Calculated properties

Compound; Symmetry; measured; Method; Result
Sr2AgSbO6; P21/c; -; DFT (r2SCAN); "occupation n_4d per Ag atom 9.1; centroid of the occupied Ag 4d PDOS (E_VBM = 0) -3.96 eV; occupation n_5s per Sb atom 0.7; centroid of the occupied Sb 5s PDOS (E_VBM = 0) -7.52 eV; occupation n_5p per Sb atom 1.0; centroid of the occupied Sb 5p PDOS (E_VBM = 0) -4.06 eV"
Br5Ca2K; Immm, orthorhombic; -; r2SCAN+rVV10; "minimum calcium–bromine bond distance d_min 2.83 Å; minimum potassium–bromine bond distance d_min 3.64 Å"
Mg3PtRh2; Cmmm, orthorhombic; -; DFT (r2SCAN); "mean Bader charge on magnesium atoms 1.60 e; mean Bader charge on rhodium atoms -1.52 e; mean Bader charge on platinum atoms -1.77 e"
Sr3EuRhO6; R-3c; -; DFT (r2SCAN); effective electron mass in the c direction 22 m_e
AuCa2NRu; P4/mmm, tetragonal; -; DFT (r2SCAN); "shear modulus of elasticity 44.1 GPa; modulus of elasticity in tension 113 GPa; Poisson's ratio (μ) 0.29; density ρ 6.89 g/cm3; bulk modulus (K) 76.4 GPa; universal anisotropy 2.8"
Np3Rb4S8Sc; R-3m, rhombohedral; -; r2SCAN+rVV10; "EFG Vzz (Sc) 0.38 ×10²¹ V/m²; EFG asymmetry parameter η at the Sc site 0.00; magnitude of e²qQ/h at the Sc site 2.04 MHz; highest Sc NQR frequency 0.437 MHz"
CScZr; C2/m, monoclinic; -; DFT (r2SCAN); resistivity × MFP, worst axis 47.5 ×10⁻¹⁶ Ω m²
C4H11Br2N; Pnma, orthorhombic; volume 10.80 Å³/atom (115 K, diffraction); r2SCAN+rVV10; average volume per atom 10.5 Å³/atom
AlCeSi2; P-3m1, trigonal; -; DFT (r2SCAN); maximum integrated spin magnetization within an atomic sphere 0.90 μB
BiGaO5Sr2; Cmc2_1, orthorhombic; -; DFT (r2SCAN); E_f -2.26 eV/atom
AuGa2Y; Cmcm, orthorhombic; -; DFT (r2SCAN); "elastic stiffness C11 178 GPa; elastic stiffness C12 64.5 GPa; elastic stiffness C13 82.3 GPa; elastic stiffness C22 193 GPa; elastic stiffness C23 44.1 GPa; elastic stiffness C33 154 GPa"
ClO3TlU; P2_1/m, monoclinic; -; r2SCAN+rVV10; "average QTAIM atomic volume of Tl 29.5 Å^3; average QTAIM atomic volume of U 15.1 Å^3; average QTAIM atomic volume of O 15.4 Å^3; average QTAIM atomic volume of Cl 29.4 Å^3"